Simulation summary

half-Heusler ErPdBi | DFT (r2SCAN) | density of states within about 0.2 eV of the Fermi level 2.560 states/eV per atom | mean Fermi velocity 0.431 10⁵ m/s | spin polarisation near the Fermi level -95.73 % | largest spin moment on one atom 2.820 μB
orthorhombic Cu2ZnGeTe4 (Ama2) | DFT (r2SCAN) | energy of formation -0.2 eV per atom
tetragonal ordered RbLiSe0.5Te0.5 (P4mm) | WC (remark: doubtful: it includes the strain energy of another functional's geometry) | energy of formation -1.1 eV per atom
orthorhombic MnFePt6Ni (Fmm2) | PET-OMat-S (machine-learned potential) | volume 14 Å³ per atom
Hf2SnSe6 (C2/m) | SOGGA (remark: doubtful: it includes the strain energy of another functional's geometry) | energy of formation -0.9 eV per atom
Sr4In2Au6Sn3Ge5 (Fmm2) | DFT (r2SCAN) | volume 23 Å³ per atom
orthorhombic Hf3Ni4Ge4 (Immm) | PET-OMat-S (machine-learned potential) | volume 15 Å³ per atom
triclinic ordered Al0.5Ga0.5VO4 (P-1) | M05-2X | calculated band gap 6.7 eV
monoclinic ordered Ta2.5Nb1.5N3 (C2/m) | DFT (r2SCAN) | lattice constant a 6.186 Å | lattice constant b 8.612 Å | lattice constant c 6.201 Å | density 12.74 g/cm³ | mean distance to the nearest neighbour 2.162 Å | β of the conventional cell 90.12 °
orthorhombic CoCu5Pd3 (Imm2), at 10 GPa | DFT (PBEsol) | density of states within about 0.2 eV of the Fermi level 0.923 states/eV per atom | spin polarisation near the Fermi level -65.28 % | largest spin moment on one atom 1.682 μB
orthorhombic ordered AgIn0.25Ga0.25Al0.5S2 (Amm2) | hybrid DFT (HSE06) | calculated smallest direct gap 2.087 eV | median energy of the optical transitions 7.380 eV
Sc5SeS4 (R-3m) | MACE-MPA-0 (machine-learned potential) | bulk modulus 93 GPa
trigonal ZnPtF6 (P-31c) | DFT (r2SCAN) | mean electron mass 1.56 electron masses
Fe7Pt (Pmmm), on the lattice of Fe7Ni | DFT (r2SCAN) | net moment 2.4 μB per atom
rhombohedral lithium hexafluorogermanate (Li2GeF6) (R3) | hybrid DFT (HSE06) | calculated smallest direct gap 9.064 eV
hexagonal Ti3Sn, +2% biaxial strain in the (0001) plane | DFT (r2SCAN) (remark: doubtful: the average over energy may be far from the value at the Fermi level itself, and can even change the other way) | density of states within about 0.2 eV of the Fermi level 1.063 states/eV per atom
orthorhombic aluminium niobate (AlNbO4) (P21212), -0.5% biaxial strain in the (100) plane | vdW-DF-cx | volume 10 Å³ per atom
monoclinic La4ScSbSe2 (P2/m) | HISS | density of states within about 0.2 eV of the Fermi level 0.409 states/eV per atom
monoclinic CoFe8Pt3 (P2/m) | SevenNet-0 (machine-learned potential) | volume 13 Å³ per atom
orthorhombic L-cysteine (C3H7NO2S) | HSE12s | calculated band gap 6.2 eV [experiment: optical gap 4.62 eV (powder, UV transmission in KBr pellet)]
orthorhombic carbon dioxide (CO2) (Pbcn), at 1.5 GPa | DFT (LDA) (remark: doubtful: the pseudopotential, basis or grid may have caused an error) | mean electron mass 2.39 electron masses
orthorhombic aluminium arsenate (AlAsO4) (C2221), -1% biaxial strain in the (001) plane | HSEsol | calculated band gap 6.1 eV
Cs2HfBr5I (I4mm), -2% biaxial strain in the (110) plane | hybrid DFT (HSE06) | calculated smallest direct gap 3.788 eV | hole mass (harmonic mean over directions) 0.941 m_e | energy relative to the unstrained cell 1.584 meV/atom | mean in-plane stress, positive in tension -0.310 GPa
ZnAl2B6 (P6/mmm), P6/mmm order with 50% unlike pairs | hybrid DFT (HSE06) | calculated band gap 0.0 eV